DFT results

Cd2HgSeTe2 (P3m1, #156) (-0.75% biaxial strain in the (0001) plane) was studied in r²SCAN, where its average volume per atom equals 33.1 Å^3/atom. wurtzite Si0.5Ge0.5 (P63mc, #186) (+2.4% biaxial strain in the (10-10) plane, other dimensions held) was studied in PET-OMat-S (machine-learned potential) (remark: without LO-TO splitting), where its highest optical phonon frequency at Γ equals 384 cm⁻¹. Experiment gives Si0.5Ge0.5 (diamond-type random alloy, Fd-3m) a highest zone-centre phonon of 490 cm⁻¹ (film, 300 K, Raman scattering). CuFeOSe (P3m1, #156) was studied in GGA-PBE (remark: not the ground state), where its lattice parameter along the a axis equals 3.480 Å, its c-axis length equals 5.987 Å, its mass density equals 5.668 g/cm3 and its mean distance to the closest neighbouring atom equals 2.095 Å. Within LAK, D022-TiGa3 (I4/mmm, #139) (+1.6% biaxial strain in the (100) plane) is found to have a N(E) within ~0.2 eV of EF of 0.307 states/eV per atom and a Fermi velocity averaged over the Fermi surface of 6.446 10⁵ m/s. Within GGA-PBE, a free-standing 2D crystal of ordered W0.5Mo0.5O3 (+1% uniaxial strain along a shortest lattice vector) (remark: doubtful) is found to have an EA of 6.91 eV. Within GGA-PBEsol, Si4CGe3 (Amm2) is found to have an enthalpy of formation of 0.24 eV per atom. Within PET-MAD-S 1.6 (machine-learned potential), TiRuIrAl (P4mm) (+1.5% uniaxial strain along [001]) (remark: without LO-TO splitting) is found to have a highest optical phonon frequency at Γ of 410 cm⁻¹. Within GGA-PBEsol, Co4AgPdSn2 (R3m, #160) is found to have an enthalpy of formation of 0.16 eV per atom.